Formula; Space group; measured; Functional; Remark; Result
InZn2AgO4; I-42m, #121; -; SevenNet-0 (machine-learned potential); -; "elastic constant C44 28.19 GPa; Poisson's ratio (Hill average) 0.404"
GaIn4P3Sb2; R3m, #160; -; PBEsol; -; "elastic constant C44 23.14 GPa; Poisson's ratio (Hill average) 0.306; Vickers hardness (empirical estimate) 3.671 GPa; longitudinal speed of sound in a polycrystal 4.106 km/s; transverse speed of sound in a polycrystal 2.170 km/s; elastic Debye temperature 238.3 K"
Al5Pt4Rh; P4/mmm, #123; -; PET-OMat-S (machine-learned potential); -; "elastic constant C44 77.86 GPa; Poisson's ratio (Hill average) 0.427"
ordered Zr0.5Ti0.5Fe2; F-43m, #216; -; PBEsol; doubtful; "elastic constant C44 91.40 GPa; largest spin moment on one atom 1.696 μB; Poisson's ratio (Hill average) 0.310; longitudinal speed of sound in a polycrystal 5.955 km/s; transverse speed of sound in a polycrystal 3.123 km/s; elastic Debye temperature 441.6 K"
GaKPH; P3m1, #156; -; PET-MAD-S 1.6 (machine-learned potential); -; "elastic constant C44 27.60 GPa; Poisson's ratio (Hill average) 0.214; longitudinal speed of sound in a polycrystal 5.166 km/s; transverse speed of sound in a polycrystal 3.116 km/s; elastic Debye temperature 379.3 K"
SnGeSi4; P3m1, #156; -; GFN1-xTB (tight binding); -; "elastic constant C44 29.51 GPa; Poisson's ratio (Hill average) 0.305; Vickers hardness (empirical estimate) 4.992 GPa; longitudinal speed of sound in a polycrystal 5.785 km/s; transverse speed of sound in a polycrystal 3.065 km/s; elastic Debye temperature 354.1 K"
AlV2; I4/mmm, #139; -; PET-OMAD-S (machine-learned potential); -; "elastic constant C44 83.76 GPa; Poisson's ratio (Hill average) 0.314; longitudinal speed of sound in a polycrystal 6.610 km/s; transverse speed of sound in a polycrystal 3.443 km/s; elastic Debye temperature 477.5 K"
Ga7P4As3; R3m, #160; -; PET-OMAD-S (machine-learned potential); -; "elastic constant C44 36.69 GPa; Poisson's ratio (Hill average) 0.259; Vickers hardness (empirical estimate) 6.249 GPa; longitudinal speed of sound in a polycrystal 5.214 km/s; transverse speed of sound in a polycrystal 2.972 km/s; elastic Debye temperature 355.4 K"
BaCuAs; P63/mmc; -; PET-OMAD-S (machine-learned potential); -; "elastic constant C44 31.07 GPa; Poisson's ratio (Hill average) 0.242; longitudinal speed of sound in a polycrystal 3.979 km/s; transverse speed of sound in a polycrystal 2.323 km/s; elastic Debye temperature 264.5 K"
SnCuRhZr; F-43m, #216; -; PBEsol; -; "elastic constant C44 67.83 GPa; Poisson's ratio (Hill average) 0.416"
ordered HgS0.25Te0.75; R3m, #160; -; PBEsol; -; "elastic constant C44 11.89 GPa; Poisson's ratio (Hill average) 0.361; longitudinal speed of sound in a polycrystal 2.818 km/s; transverse speed of sound in a polycrystal 1.315 km/s; elastic Debye temperature 138.7 K"
SnInAu; P4_2/mmc, #131; -; PET-MAD-S 1.6 (machine-learned potential); -; "elastic constant C44 8.58 GPa; Poisson's ratio (Hill average) 0.422; longitudinal speed of sound in a polycrystal 2.835 km/s; transverse speed of sound in a polycrystal 1.044 km/s; elastic Debye temperature 121.3 K"
MnSr2O2F2; I4/mmm, #139; -; HSE06; not the ground state; "elastic constant C44 46.52 GPa; Poisson's ratio (Hill average) 0.258; longitudinal speed of sound in a polycrystal 6.121 km/s; transverse speed of sound in a polycrystal 3.495 km/s; elastic Debye temperature 474.6 K"
Al3In2AsSb4; R3m, #160; -; PET-OMAD-S (machine-learned potential); -; "elastic constant C44 21.62 GPa; Poisson's ratio (Hill average) 0.281; Vickers hardness (empirical estimate) 3.732 GPa; longitudinal speed of sound in a polycrystal 4.095 km/s; transverse speed of sound in a polycrystal 2.259 km/s; elastic Debye temperature 241.4 K"
Hg2Au2Ba3As4; P-3m1, #164; -; HSE06; -; "elastic constant C44 18.24 GPa; Poisson's ratio (Hill average) 0.276; longitudinal speed of sound in a polycrystal 3.286 km/s; transverse speed of sound in a polycrystal 1.829 km/s; elastic Debye temperature 200.6 K"
Ca2NaAsO; P4/mmm, #123; -; PET-OMAD-S+D3(BJ) (machine-learned potential); -; "elastic constant C44 44.19 GPa; Poisson's ratio (Hill average) 0.184; longitudinal speed of sound in a polycrystal 6.231 km/s; transverse speed of sound in a polycrystal 3.877 km/s; elastic Debye temperature 483.5 K"
BeK2O2; I4/mmm, #139; -; MACE-MPA-0 (machine-learned potential); -; "elastic constant C44 5.41 GPa; Poisson's ratio (Hill average) 0.335; longitudinal speed of sound in a polycrystal 4.698 km/s; transverse speed of sound in a polycrystal 2.339 km/s; elastic Debye temperature 294.6 K"
PdNbSi; P-62m, #189; -; MACE-MPA-0 (machine-learned potential); -; "elastic constant C44 128.9 GPa; Poisson's ratio (Hill average) 0.326; longitudinal speed of sound in a polycrystal 5.926 km/s; transverse speed of sound in a polycrystal 3.014 km/s; elastic Debye temperature 407.7 K"
La2SbTe; P4/mmm, #123; -; PET-OMat-S (machine-learned potential); -; "elastic constant C44 13.32 GPa; Poisson's ratio (Hill average) 0.296; longitudinal speed of sound in a polycrystal 3.748 km/s; transverse speed of sound in a polycrystal 2.019 km/s; elastic Debye temperature 206.1 K"
In2Pt2Sr; I4/mmm, #139; -; PET-OMat-S (machine-learned potential); -; "elastic constant C44 21.77 GPa; Poisson's ratio (Hill average) 0.388; longitudinal speed of sound in a polycrystal 3.233 km/s; transverse speed of sound in a polycrystal 1.384 km/s; elastic Debye temperature 161.9 K"
VYO4; I4_1/amd, #141; "C44 = 48.3 GPa; VYO4 (I41/amd): Poisson's ratio = 0.33 (single crystal, Nd-doped)"; r²SCAN; -; "elastic constant C44 49.98 GPa; highest zone-centre vibration of the computed cell 914.9 cm⁻¹; Poisson's ratio (Hill average) 0.332; longitudinal speed of sound in a polycrystal 7.075 km/s; transverse speed of sound in a polycrystal 3.552 km/s; elastic Debye temperature 500.1 K"
SrRu2GeAs; I4mm; -; PET-OMat-S (machine-learned potential); -; "elastic constant C44 49.67 GPa; Poisson's ratio (Hill average) 0.208; longitudinal speed of sound in a polycrystal 4.490 km/s; transverse speed of sound in a polycrystal 2.725 km/s; elastic Debye temperature 332.0 K"
CuMgO2; P4/mmm, #123; -; PBEsol; -; elastic constant C44 -7.17 GPa
TiHfSb; I4/mmm; -; PET-MAD-S 1.6 (machine-learned potential); -; "elastic constant C44 31.97 GPa; Poisson's ratio (Hill average) 0.316; longitudinal speed of sound in a polycrystal 4.000 km/s; transverse speed of sound in a polycrystal 2.074 km/s; elastic Debye temperature 251.1 K"